First-principles data

According to DFT (PBE), LiAgClBr (P4/mmm) (+2.4% biaxial strain in the (100) plane) has a cell volume per atom of 22 Å^3/atom.
At the DFT (PBE) level, IrPtAl2 (P4/mmm) (+1% biaxial strain in the (001) plane) shows a cell volume per atom of 14 Å^3/atom.
At the r2SCAN+D3(BJ) level, AlB5N6 (P-62m) (-1.5% uniaxial strain along [1-100]) shows a cell volume per atom of 9 Å^3/atom.
At the DFT (PBEsol) level, Ca2Cs2Cl3Br3 (Pmm2) shows a cell volume per atom of 33 Å^3/atom.
According to r2SCAN+D3(BJ), Ga8Se5S3 (Cm) (ε_biax = -1.2% in the (100) plane) has a cell volume per atom of 23 Å^3/atom.
According to MEAM (force field), PdNi (R-3m) (+0.75% biaxial strain in the (0001) plane) has a cell volume per atom of 13 Å^3/atom.
At the PET-OMAD-S+D3(BJ) (machine-learned potential) level, HfSSe (P3m1) (-1.5% [1-100] uniaxial strain) shows a cell volume per atom of 21 Å^3/atom.
According to PBE+U, the chromium thallium oxide Cr8TlO13 (R-3) has a cell volume per atom of 11 Å^3/atom.
According to Tersoff (force field), GeSi3 (P3m1) (ε_biax = +1% in the (10-10) plane) has a cell volume per atom of 21 Å^3/atom.
According to DFT-LDA, Mg5ZnO6 (Cmmm) (+1% biaxial strain in the (001) plane) has a cell volume per atom of 9 Å^3/atom.
According to DFT-LDA, AlGaPSb (R3m) has a cell volume per atom of 24 Å^3/atom.
As measured, CuInS2 (I-42d) has a volume of 21.20 Å³/atom (diffraction). According to r2SCAN+D4, CuInS2 (copper indium sulfide) (P6_3/mmc) has a cell volume per atom of 22 Å^3/atom.
According to PET-OMat-S (machine-learned potential), W3GaN (Pm-3m) has a cell volume per atom of 14 Å^3/atom.
At the DFT (PBE) level, the lithium bismuth zirconium oxide LiBiZr2O6 (P4/mmm) shows a cell volume per atom of 14 Å^3/atom.
At the DFT (PBE) level, the cadmium tin telluride Cd3SnTe4 (P4/mmm) shows a cell volume per atom of 30 Å^3/atom.
Experiment gives HfGeO4 (I41/a) a volume of 10.34 Å³/atom (diffraction). According to DFT (PBEsol), HfGeO4 (hafnium germanate) (P2_1/c) has a cell volume per atom of 11 Å^3/atom.
According to PBE+D4, AlGa7PAs7 (Cm) has a cell volume per atom of 23 Å^3/atom.
At the PET-OMAD-S (machine-learned potential) level, LuAlSn intermetallic (Imma) shows a cell volume per atom of 22 Å^3/atom.
Experiment gives FeTi (Pm-3m) a volume of 13.18 Å³/atom (diffraction). At the DFT (r2SCAN) level, CsCl-type FeTi shows a cell volume per atom of 13 Å^3/atom.
At the DFT (r2SCAN) level, the hafnium osmium silicide HfOsSi (P-62m) (-1.2% [11-20] uniaxial strain) shows a cell volume per atom of 16 Å^3/atom.
Measurements on KBr (Fm-3m) find a volume of 35.94 Å³/atom (diffraction). At the PBE+D3 level, rock salt potassium bromide (Fm-3m) shows a cell volume per atom of 38 Å^3/atom.
At the MACE-MPA-0 (machine-learned potential) level, the strontium ruthenium niobium oxide Sr2RuNbO6 (P4/mmm) (-2% [110] uniaxial strain) shows a cell volume per atom of 13 Å^3/atom.
At the r2SCAN+SOC level, the gallium aluminum nitride Ga5Al3N8 (P3m1) shows a cell volume per atom of 11 Å^3/atom.
At the DFT-LDA level, SbAlPAs (R3m) shows a cell volume per atom of 26 Å^3/atom.
At the SevenNet-l3i5 (machine-learned potential) level, NbZr2SiO8 (Cmmm) shows a cell volume per atom of 12 Å^3/atom.
At the DFT (PBEsol) level, HfZr intermetallic (P-6m2) shows a cell volume per atom of 22 Å^3/atom.
At the PET-MAD-S 1.6 (machine-learned potential) level, NbTiLaKO6 (F-43m) (+1.6% [111] uniaxial strain) shows a cell volume per atom of 13 Å^3/atom.
Measurements on unstrained NaBH8O7 (P-1) find a volume of 8.69 Å³/atom (diffraction). According to PBE+D3(BJ), NaBH8O7 (P-1) (+1% biaxial strain in the (001) plane) has a cell volume per atom of 8 Å^3/atom.
At the GFN1-xTB (tight binding) level, Ge2Si (Pmn2_1) (-1.5% [001] uniaxial strain) shows a cell volume per atom of 23 Å^3/atom.
At the MACE-MPA-0 (machine-learned potential) level, RbLiH2O2 (Pm) shows a cell volume per atom of 15 Å^3/atom.
At the MEAM (force field) level, Co2Cu intermetallic (P-3m1) (ε_biax = +1.5% in the (0001) plane) shows a cell volume per atom of 12 Å^3/atom.
According to PET-MAD-S 1.6 (machine-learned potential), ZrTi3Si4 (Pmmm) has a cell volume per atom of 15 Å^3/atom.